ordered Sn$_{0.75}$Si$_{0.25}$O$_2$ (No. 47)
functional: DFT-PBEsol
atomic volume: 11.2 A^3/atom

Mn$_3$SnN (No. 221), keeping the Mn$_3$GaN lattice
functional: DFT-PBEsol
average DOS within approximately ±0.2 eV of the Fermi level: 0.815 states/eV per atom
spin polarisation near the Fermi level: -46.17 %
largest atomic spin magnetic moment: 0.644 μB
experiment: unstrained Mn3SnN (T1 tetragonal (c/a > 1)): ordered moment 3.5 μB (for Mn, Mn(III) site, approximate, preliminary data, neutron diffraction)

ordered Mg$_{0.25}$Cd$_{0.25}$Hg$_{0.5}$Te (No. 25), +0.75% strain applied along the [001] axis
functional: DFT (r2SCAN)
maximum first-shell Hg–neighbour separation r$_{max}$: 2.856 angstrom
average strain perpendicular to the loading direction: -0.298 %

Ba$_3$Ti$_2$O$_7$ (No. 42)
functional: r2SCAN+rVV10
conduction-band effective mass: 0.89 mₑ

ordered KCl$_{0.25}$Br$_{0.75}$ (No. 65)
functional: DFT-PBE
atomic volume: 31.7 A^3/atom

hexagonal close-packed iridium, (11$\bar{2}$0) in-plane biaxial strain of +1.5%
functional: MACE-MPA-0 (machine-learned potential)
atomic volume: 14.7 A^3/atom
experiment: unstrained Ir (Fm-3m): volume 14.15 Å³/atom (diffraction)

TiCoNiSi$_6$ (No. 156), under uniaxial strain of +2% in the [11$\bar{2}$0] direction, other dimensions fixed
functional: DFT-PBE
computed electronic band gap: 0.00 eV

TiPtSe4, sheet, on the lattice of SnPtSe4
functional: DFT-PBEsol
electron affinity χ: 5.44 eV

alpha-quartz silicon(IV) oxide
functional: PET-MAD-S 1.6 (machine-learned potential)
atomic volume: 12.7 A^3/atom
experiment: volume 12.62 Å³/atom (diffraction)

Ir$_3$Co$_7$ (No. 156), 10 GPa
functional: rev-vdW-DF2
average DOS within approximately ±0.2 eV of the Fermi level: 1.059 states/eV per atom
spin polarisation near the Fermi level: -18.10 %
largest atomic spin magnetic moment: 1.613 μB

Si$_4$Ge$_3$C (No. 215), (001) in-plane biaxial strain of +1.5%
functional: GFN1-xTB (tight binding)
atomic volume: 19.8 A^3/atom

Na$_4$AgF$_3$Br$_2$ (No. 71), +2% strain applied along the [010] axis
functional: DFT-PBEsol
maximum first-shell Br–neighbour separation r$_{max}$: 3.000 angstrom
average strain perpendicular to the loading direction: -0.370 %